Calculated properties

Task: estimate the DFT-PBEsol result for BeZnS₂ (P3m1, #156) (+1% uniaxial deformation along [0001]) (remark: without LO-TO splitting).
Answer: highest optical phonon frequency at Γ 556 cm-1

Q: What does MACE-MPA-0 (machine-learned potential) give for NbWGe₄ (P4/mmm, #123)?
A: The second-order elastic constant C44 is 110.9 GPa, the Poisson's ratio νH in the Hill approximation is 0.221, the polycrystalline longitudinal sound velocity is 5.561 km/s, the polycrystalline transverse sound velocity is 3.328 km/s and the elastic Debye temperature θD is 435.2 K.

Task: estimate the PET-OMat-S (machine-learned potential) result for CsAu (Pm3̄m, #221) (+1% equibiaxial strain in (001)).
Answer: V/N 42.4 Å^3/atom
Measurements on unstrained CsAu (Pm-3m) find a volume of 38.60 Å³/atom (293 K, diffraction).

Task: estimate the DFT (LDA) result for TiCuAl (F4̄3m, #216).
Answer: polycrystalline longitudinal sound velocity 6.550 km/s, polycrystalline transverse sound velocity 3.616 km/s and elastic Debye temperature θD 482.1 K

Q: What does DFT-r2SCAN give for Li₂MgTl (Fm3̄m, #225)?
A: The V/N is 18.6 Å^3/atom.
In the lab, it shows a volume of 19.68 Å³/atom (diffraction).

Q: What does DFT-PBEsol give for GaAlSb₂ (P4̄m2, #115) (+2.25% equibiaxial strain in (001))?
A: The out-of-plane strain ε⊥ for the (001) orientation is -2.222 %.

Task: estimate the DFT-PBE result for antifluorite K₂S.
Answer: V/N 34.6 Å^3/atom
In experiments on it, the volume is 33.65 Å³/atom (diffraction).

Task: estimate the DFT (LDA) result for fluorite-type BaF₂.
Answer: V/N 18.4 Å^3/atom
Experimentally, BaF2 (Fm-3m) has a volume of 19.86 Å³/atom (diffraction).